DFT results

r2SCAN run on PtGe2 (Pnnm), +1.2% uniaxial strain along [001] finished: atomic volume = 17.8 Å³ per atom; vs experimental value: unstrained PtGe2 (Pnnm): volume = 17.39 Å³/atom (diffraction)
LDA run on tetragonal Mg4CuGa (I422, tetragonal) finished: lowest zone-center optical phonon frequency (negative if imaginary) = 129.8 cm⁻¹
SCAN+rVV10 run on cubic AgCuSi (F-43m, cubic) finished: atomic volume = 15.5 Å³ per atom
PBEsol run on tetragonal HgGaS2 (I4/mcm, tetragonal), on the lattice of InGaS2 finished: DOS within ~0.2 eV of E_F = 0.302 states/eV per atom
HSE06 run on rhombohedral NiGeSb (R-3m, rhombohedral) (remark: doubtful: it includes the strain energy of another functional's geometry) finished: formation energy = -0.14 eV per atom
PET-OMat-S (machine-learned potential) run on monoclinic Ta2Ru2PtCo3 (C2/m, monoclinic) finished: Voigt–Reuss–Hill shear modulus = 124.1 GPa, VRH-averaged elastic modulus E = 317.2 GPa, Poisson's ratio (Voigt–Reuss–Hill average) = 0.278, speed of sound (longitudinal, polycrystalline) = 5.344 km s⁻¹, polycrystalline transverse sound velocity = 2.965 km s⁻¹, Debye temperature Θ_D from the average sound velocity = 410.3 K
PBEsol run on wurtzite MgSe (P63mc, hexagonal), +2.4% biaxial strain in the (11-20) plane (remark: without LO-TO splitting) finished: maximum zone-center phonon frequency (no LO-TO splitting) = 284 cm⁻¹
PBEsol+DMFT run on cubic TiOsTe (F-43m, cubic), on the lattice of TiFeTe finished: largest long-lived d-shell local moment in the paramagnetic state = 0.000 μ_B, largest instantaneous d-electron local moment = 1.543 μ_B
PBEsol run on HfCo2In (Fm-3m) finished: net spin moment = 0.26 Bohr magnetons per atom
MVS run on cubic Rb3RhH6 (Fm-3m, cubic) finished: theoretical minimum vertical band gap = 3.348 eV
PET-OMat-S (machine-learned potential) run on tetragonal Cu2CdSnTe4 (I-42m, tetragonal) (remark: without LO-TO splitting) finished: maximum zone-center phonon frequency (no LO-TO splitting) = 178 cm⁻¹; vs experimental value: highest zone-centre phonon = 196 cm⁻¹ (powder, Raman)
r2SCAN run on trigonal V3Mo3Al2C4 (P3m1, trigonal) finished: DOS within ~0.4 eV of E_F = 0.623 states/eV per atom
r2SCAN run on Cs2P2SO5 (Imm2) finished: maximum first-shell S–neighbour separation r_max = 2.138 Å
LDA run on O1-NiO2 (P-3m1), +2.4% shear strain between [1-100] and [0001] (remark: doubtful: it relaxed to a cell whose proportions differ from the given one's by over 8%) finished: lowest zone-center optical phonon frequency (negative if imaginary) = 511.9 cm⁻¹
MS-PBEl run on C54 TiGe2, -1% biaxial strain in the (001) plane finished: DOS within ~0.2 eV of E_F = 0.352 states/eV per atom, energy relative to the unstrained structure = 2.897 meV per atom, half-trace of the in-plane stress tensor (compression negative) = -2.839 GPa
HSE06+D3 run on Hg2Br3I (Cm) (remark: without LO-TO splitting) finished: maximum zone-center phonon frequency (no LO-TO splitting) = 254 cm⁻¹